First-principles data

With DFT-PBEsol, we obtain for millerite (NiS) (space group R3m) a ΔE_f of -0.5 eV/atom. In the lab, NiS (R3m) shows a formation enthalpy of -82 kJ/mol, or -0.425 eV/atom (millerite, 298.15 K).
With DFT-PBE, we obtain for CsCuZrS3 (space group Cmcm) a ΔE_f of -1.3 eV/atom.
Calculations on CsCdAuS2 (space group Cmme) with r²SCAN-L yield a ΔE_f of -0.9 eV/atom.
Calculations on skutterudite IrAs3 with MS2 yield a ΔE_f of -0.5 eV/atom.
Calculations on orthorhombic ZnSiN2 (space group Pna21) with r²SCAN+D3 yield a ΔE_f of -1.0 eV/atom.
With OFR2, we obtain for chalcopyrite CdSnP2 (space group I-42d) a ΔE_f of -0.1 eV/atom. As measured, CdSnP2 (I-42d) has a formation enthalpy of -89.8 kJ/mol.
With RPBE, we obtain for Zr2Ga (space group I4/mcm) a ΔE_f of -0.5 eV/atom. As measured, it has a formation enthalpy of -160 kJ/mol (give or take 0.022, by direct synthesis calorimetry).
Calculations on B2 FeAl with LAK yield a ΔE_f of -0.1 eV/atom. Experiment gives it a formation enthalpy of -50 kJ/mol (thermochemical measurement).
Calculations on Sb2O3 (space group Fd-3m) with rev-vdW-DF2 yield a ΔE_f of -1.4 eV/atom. In experiments on Sb2O3 (Fd-3m), the formation enthalpy is -336.8 kcal/mol for Sb4O6 (senarmontite, cubic, 298 K).
Calculations on spinel MgCr2O4 with vdW-DF-cx yield a ΔE_f of -2.3 eV/atom. Measurements on it find a formation enthalpy of -426.3 kcal/mol (298 K).
With MACE-MPA-0 (a learned potential that was trained on PBE), at its own relaxed structure and not DFT's, we obtain for ZrCl3 (space group P63/mcm) a ΔE_f of -1.8 eV/atom. When ZrCl3 (ZrI3 type) is measured, the formation enthalpy is -710 kJ/mol.
Calculations on LiSn2As2 (space group R-3m) with r²SCAN0 yield a ΔE_f of -0.3 eV/atom.
Calculations on orthorhombic SnSe (space group Pnma) with RPBE yield a ΔE_f of -0.4 eV/atom. In experiments on SnSe (Pnma), the formation enthalpy is -21.7 kcal/mol, or -0.471 eV/atom (298 K, hot-zone calorimetry).
Calculations on rhombohedral BiI3 (space group R-3) with r²SCAN0 yield a ΔE_f of -0.5 eV/atom. When it is measured, the formation enthalpy is -151 kJ/mol, or -0.391 eV/atom (298 K).
Calculations on alpha-Ta2C with r²SCAN-L yield a ΔE_f of -0.6 eV/atom. Measurements on it find a formation enthalpy of -203 kJ/mol, or -0.7013 eV/atom (298 K).
With HSE06, corrected for spin-orbit coupling, we obtain for NiAs-type PtSn (space group P63/mmc) a ΔE_f of -0.7 eV/atom. When it is measured, the formation enthalpy is -117.2 kJ/mol (298 K, direct calorimetry).